First-principles data

GGA-PBEsol run on tetragonal Cu2ZnPbS4 (space group No. 82) finished: unit-cell parameter a = 5.449 angstrom, cell length c = 10.91 angstrom
r²SCAN run on TiW2B6 (space group R-3m), neutral H interstitial, 36-atom cell, from the pure elements finished: ΔEf = 2.46 eV
r2SCAN+rVV10 run on CoNi (space group R-3m), (11-20) surface, 3.7 Å film (remark: doubtful) finished: spin polarization ratio near the Fermi energy = -72.09 %
GGA-PBE run on famatinite-type Cu3AsSe4, silicon-on-arsenic substitution, 1 of 4 replaced finished: unit-cell parameter a = 5.609 angstrom, cell length c = 11.16 angstrom, doped-site bond distance d_avg, averaged over the 4 nearest neighbours = 2.347 angstrom, per-atom volume change ΔV/V0 = -1.368 %
vdW-DF-C09 run on orthorhombic ordered Hf0.25Ti0.75Si2 (space group No. 38), neutral titanium vacancy (site 2 of 2), supercell of 36 atoms finished: electronic DOS in a window of about ±0.4 eV centered on the Fermi energy = 0.267 states/eV per atom
GGA-PBE run on gamma-CuI, neutral iodine vacancy, Cu-rich limit, 32-atom supercell finished: ΔEf = 2.16 eV
optB86b-vdW run on monoclinic ordered W0.5Mo0.5O3 (space group No. 6) (remark: doubtful) finished: me* = 0.85 m_0
r²SCAN run on trigonal NiS (space group No. 164), neutral nickel vacancy, Ni-rich limit, 36-atom supercell finished: ΔEf = 0.07 eV
GGA-PBE run on SiO2 (space group Ima2), neutral Si vacancy, 36-atom cell (remark: doubtful) finished: largest single-site spin moment (m_max) = 0.753 μ_B
GGA-PBE run on tetragonal Fe2Ni (space group No. 139), with -2% equibiaxial strain applied parallel to (001) finished: electronic DOS in a window of about ±0.4 eV centered on the Fermi energy = 0.878 states/eV per atom, spin polarization ratio near the Fermi energy = -13.49 %, largest single-site spin moment (m_max) = 2.459 μ_B
LDA run on orthorhombic TiNbMn3Fe (space group No. 36) finished: mass per unit volume = 8.318 g/cm³, nearest-neighbor distance averaged over all atoms = 2.412 angstrom, unit-cell parameter a = 4.580 angstrom, unit-cell parameter b = 8.244 angstrom, cell length c = 7.644 angstrom, average bond length from Fe to its 6 closest atoms = 2.367 angstrom
HSE06@PBE run on tetragonal LiInO2 (space group No. 141), (100) facet, 4.3-Å-thick slab finished: calculated band gap Eg = 3.20 eV [lab value: LiInO2 (I41/amd): optical gap 4.0 eV (from a Tauc plot, at an unstated temperature, by diffuse reflectance, on a powder)]
GGA-PBEsol run on MgCdZn2O4 (space group Cm), Cu substituting for Zn (site 2 of 2), 1 in 8 finished: total spin magnetic moment of the cell = 1 μ_B, largest single-site spin moment (m_max) = 0.543 μ_B
GGA-PBE run on cubic MgIn3 (space group No. 221), (111) facet, 8.0-Å-thick slab finished: WF = 3.82 eV
HSE06 run on LT-TiPtGe, (110) facet, 8.4-Å-thick slab (remark: doubtful: the step to a band edge, which was taken from another method's bands, may not hold here) finished: calculated band gap Eg = 0.26 eV
LDA run on rhombohedral Si2CGe (space group No. 160), (11-20) facet, 6.6-Å-thick slab finished: nearest-neighbor distance averaged over all atoms = 1.991 angstrom, distance between the top and bottom atomic planes of the slab = 6.644 angstrom, shortest nearest-neighbor distance = 1.819 angstrom
PET-OMat-S (machine-learned potential) run on Ag3Cr3SeS2Te3 (space group Cm) finished: average volume per atom = 22.5 Å3/atom
GGA-PBE run on C15 ScIr2 (space group No. 227), neutral iridium vacancy, supercell of 24 atoms finished: electronic DOS in a window of about ±0.4 eV centered on the Fermi energy = 0.777 states/eV per atom
rev-vdW-DF2 run on orthorhombic InI (space group No. 63), 2D sheet, 1-layer slab finished: calculated band gap Eg = 2.28 eV
GGA-PBE run on IrPtSi2 (space group Pmc21) finished: unit-cell parameter a = 3.573 angstrom, unit-cell parameter b = 6.083 angstrom, cell length c = 5.490 angstrom, mass per unit volume = 12.34 g/cm³, nearest-neighbor distance averaged over all atoms = 2.422 angstrom, shortest nearest-neighbor distance = 2.410 angstrom
GGA-PBEsol run on rhombohedral ordered W0.25Mo0.75 (space group No. 166), neutral antisite molybdenum on the tungsten sublattice, supercell of 32 atoms finished: avg. 1NN radial relaxation around the defect (+ outward, − inward) = -0.003 angstrom, largest atomic shift in the host crystal = 0.004 angstrom
GGA-PBE run on orthorhombic CaMgSi (space group No. 62), (010) facet, 8.8-Å-thick slab finished: ionisation energy = 2.86 eV
HSEsol run on tetragonal BiF5 (space group No. 87), iridium-on-bismuth substitution, 1 of 4 replaced finished: calculated width of the largest electronic gap close to EF = 1.076 eV, calculated E_LUMO − E_HOMO = 0.685 eV, total spin magnetic moment of the cell = 2.004 μ_B, largest single-site spin moment (m_max) = 1.325 μ_B
GGA-PBEsol run on rhombohedral Mo3C2P (space group No. 155), neutral molybdenum vacancy, 24-atom cell, μi = μi(pure element) (remark: doubtful: it includes the strain energy of another functional's geometry) finished: ΔEf = 4.49 eV
PET-MAD-S 1.6 (machine-learned potential) run on monoclinic Mg2Zn2H5F3 (space group No. 8) finished: ΔHf = -1.23 eV/atom
PBE+D3(BJ) run on 1T-HfSe2 finished: calculated width of the largest electronic gap close to EF = 0.317 eV, calculated E_LUMO − E_HOMO = 0.317 eV [lab value: band gap 1.13 eV (CdI2 type, indirect, optical absorption)]
r²SCAN run on trigonal ordered GaAs0.5Sb0.5 (space group No. 156), neutral native gallium interstitial, 36-atom cell, μi = μi(pure element) finished: ΔEf = 2.01 eV
r²SCAN run on Cu3Ti-type Cu3Sn, (100) facet, 4.3-Å-thick slab finished: nearest-neighbor distance averaged over all atoms = 2.598 angstrom, distance between the top and bottom atomic planes of the slab = 2.659 angstrom, shortest nearest-neighbor distance = 2.533 angstrom
PET-OMAD-S (machine-learned potential) run on rhombohedral In2Ga3As4Sb (space group No. 160), (11-20) facet, 4.2-Å-thick slab finished: surface energy = 0.46 J/m^2
r²SCAN run on rutile TiO2, (100) facet, 4.6-Å-thick slab finished: ionisation energy = 8.40 eV [lab value: TiO2 (P42/mnm): ionisation energy 7.67 eV (single crystal, (110) face, UPS work function plus XPS valence-band edge)]
GGA-PBEsol run on tetragonal Zr3CN2 (space group No. 139), (001) facet, 20.8-Å-thick slab finished: calculated band gap Eg = 0.00 eV
GGA-PBEsol run on TiMo2 (space group P21/m), (010) surface, 6.6 Å film finished: surface energy = 2.78 J/m^2